Calculated properties

| formula | symmetry | system | method | V/N [Å³ per atom] | measured |
|---|---|---|---|---|---|
| Tl2PbCaSe2Br2 | R3m, no. 160 | superlattice, 2/2 stacking | r2SCAN+rVV10 | 31.7 | - |
| CoFeLa4Ba2 | R3m, no. 160 | superlattice, 1/1 stacking | HSE06 | 37.3 | - |
| NiAg | Cmmm, no. 65 | - | PET-OMat-S (machine-learned potential) | 14.2 | - |
| PtW | Pmma, no. 51 | - | PBEsol | 15.1 | - |
| TiTaSi4 | P2/c, no. 13 | superlattice, 2/2 stacking | PBEsol | 14.0 | - |
| YLuGe2 | Pbcm | 2 + 2 superlattice | PBEsol | 21.2 | - |
| ZnMgS2 | P3m1, no. 156 | superlattice, 3/3 stacking | HISS | 21.0 | - |
| SnTi3 | Pm-3n, no. 223 | - | r2SCAN | 17.9 | - |
| Pb3SnSe2S2 | Pmm2 | 1 + 1 superlattice | r2SCAN | 27.9 | - |
| CrMnB2 | I-4m2, no. 119 | superlattice, 1/1 stacking | MACE-MPA-0 (machine-learned potential) | 8.1 | - |
| indium(I) sulfide (In2S) | Cmcm, no. 63 | - | r2SCAN | 24.8 | - |
| ZrHfSe2Te2 | P3m1, no. 156 | superlattice, 1/1 stacking | BEEF-vdW | 30.2 | - |
| Ir2Co3Ni3 | Pmm2 | 1 + 1 superlattice | r2SCAN | 11.8 | - |
| NiCo2Fe2Ir | P2, no. 3 | superlattice, 1/1 stacking | PBEsol | 11.2 | - |
| In2SbAs | Cm, no. 8 | - | LAK | 33.7 | - |
| Hf2Zr2CN2 | P2 | 2 + 2 superlattice | PBEsol | 13.6 | - |
| AlGaN2 | P3m1 | 1 + 1 superlattice | vdW-DF-cx | 11.1 | - |
| W2BC2 | Imm2, no. 44 | - | r2SCAN | 9.4 | - |
| Pd3Pt2Co2Fe | I4mm, no. 107 | superlattice, 1/1 stacking | PBEsol | 13.4 | - |
| A-type neodymium oxide | - | - | MACE-MPA-0 (machine-learned potential) | 15.6 | Nd2O3 (P321): volume = 15.35 Å³/atom (diffraction) |
| ZnCdCa2Se2S2 | Pm, no. 6 | superlattice, 2/2 stacking | PET-MAD-S 1.6+D3(BJ) (machine-learned potential) | 27.8 | - |
| CaLaGa4 | F-43m | - | MACE-MPA-0 (machine-learned potential) | 21.3 | - |
| TiZrBa2O6 | P4/mmm, no. 123 | superlattice, 1/1 stacking | MS-PBEl | 14.1 | - |
| AcHFI | R3m, no. 160 | - | rVV10 | 23.7 | - |
| Ni3PdCo2 | P3m1, no. 156 | - | PET-OMat-S (machine-learned potential) | 11.7 | - |
| TiGeO4 | I4_1/a, no. 88 | - | PBEsol | 9.4 | - |
| NiPtCo4 | P6/mmm, no. 191 | - | LDA | 11.1 | - |
| NbPd2Al | P63/mmc | - | r2SCAN | 16.1 | - |
| Fe4Ti2SiGe | P4/mmm | 3 + 3 superlattice | HSE06 | 11.4 | - |
| Ni2PdFe | P4/mmm, no. 123 | - | MS1 | 12.0 | - |
| ZnHg5S2Te4 | P3m1, no. 156 | - | r2SCAN | 31.1 | - |
| AlB2-type magnesium diboride | - | - | r2SCAN | 9.5 | volume = 9.68 Å³/atom (diffraction) |